When matlockite-type BiOBr (+1.5% [100] uniaxial strain) is calculated with MACE-MPA-0+D3(BJ) (machine-learned potential), the lowest optical-branch frequency at the BZ center (negative for an imaginary mode) is 53.30 cm⁻¹.
When HfTiGe2 (No. 51) is calculated with PBE, the DOS near E_F (about ±0.2 eV) is 0.481 states/eV per atom.
We ran LAK on moschelite (HgI) (I4/mmm) (+1.5% uniaxial strain along [100]) and found that its hole eff. mass (directional harmonic avg.) is 0.602 m0.
When PbSnAs2 (No. 160) is calculated with PBE, the lowest optical-branch frequency at the BZ center (negative for an imaginary mode) is 16.42 cm⁻¹.
When trigonal Se (P3221) (+3% uniaxial strain along [11-20]) is calculated with PBE+D3(BJ), the lowest optical-branch frequency at the BZ center (negative for an imaginary mode) is 122.7 cm⁻¹.
When TiZrO4 (No. 7) is calculated with r2SCANh, the calculated minimum vertical band gap is 4.265 eV. As measured, TiZrO4 (alloy, Pbcn) has a band gap of 3.65 eV (diffuse reflectance at room temperature).
When shandite-type Pd3Pb2S2 is calculated with PBEsol, the calculated density is 9.412 g cm⁻³, the average nearest-neighbor distance is 2.504 Å, the lattice parameter a is 5.951 Å, the unit cell dimension c is 13.77 Å and the Pd-site bond length averaged over the 2 nearest neighbours is 2.338 Å. As measured, Pd3Pb2S2 (laflammeite, monoclinic) has a density of 9.41 g/cm³ (natural mineral, calculated from X-ray cell).
We ran PET-OMat-S (machine-learned potential) on V3Co4NiSi4 (Pm) (-1.6% biaxial strain in the (001) plane) and found that its V/N is 12 Å^3/atom.